trigonal TiHfTaSe$_6$ in P3m1, no. 156 by rVV10 → lowest ω$_{opt}$(Γ) (< 0 if imaginary) 19.46 cm-1
beta-Zn2P2O7 in C2/m by HISS (remark: without LO-TO splitting) → top zone-centre optical mode 1178 cm-1
YNbP2 in R-3m by WC → average DOS within approximately ±0.2 eV of the Fermi level 0.392 states/eV per atom, Fermi velocity averaged over the Fermi surface 4.304 10⁵ m/s
tetragonal Cs$_4$RbCuO$_2$S in P4/mmm, no. 123 by r2SCAN → mass per unit volume 3.998 g/cm³, average nearest-neighbor distance ⟨d$_{NN}$⟩ 2.627 Å, a 5.849 Å, unit-cell edge length c 9.041 Å, average distance from the S site to its 12 nearest neighbors 3.861 Å
trigonal Zr$_2$S$_3$Te in P3m1, no. 156, +1% biaxial strain parallel to (0001), zero out-of-plane strain by TM → average DOS within approximately ±0.2 eV of the Fermi level 0.243 states/eV per atom
monoclinic Cu$_2$HgSnSe$_3$Te in Cm, no. 8 by HSE06 (remark: doubtful) → computed bandgap 0.32 eV
rhombohedral CsAuF$_6$ in R$\bar{3}$m, no. 166 by PET-MAD-S 1.6 (machine-learned potential) (remark: without LO-TO splitting) → top zone-centre optical mode 615 cm-1; vs lab value: CsAuF6 (R-3): highest zone-centre phonon = 640 cm⁻¹ (powder, infrared absorption)
monoclinic ZnCd$_3$SSe$_2$Te in Cm, no. 8 by evGW@r2SCAN → computed bandgap 1.73 eV
NaIr2 in Fd-3m by HSE06 → bulk modulus 172 GPa
SnGeO4 in I41md by r2SCAN → volume per atom 10.7 Å³/atom
Pt3Cd in Pm-3m, -1.6% biaxial strain in the (001) plane by GAM → average DOS within approximately ±0.2 eV of the Fermi level 1.023 states/eV per atom, Fermi velocity averaged over the Fermi surface 3.793 10⁵ m/s, strain energy per atom 4.608 meV per atom, mean in-plane stress σ$_∥$ (positive = tensile) -2.804 GPa
triclinic NiWO$_4$ in P$\bar{1}$, no. 2 by PBEsol (remark: not the ground state; doubtful: it relaxed to a cell whose proportions differ from the given one's by over 8%; without LO-TO splitting) → top zone-centre optical mode 829 cm-1; vs lab value: NiWO4 (wolframite, monoclinic P2/c): highest zone-centre phonon = 890 cm⁻¹ (powder, Raman spectroscopy)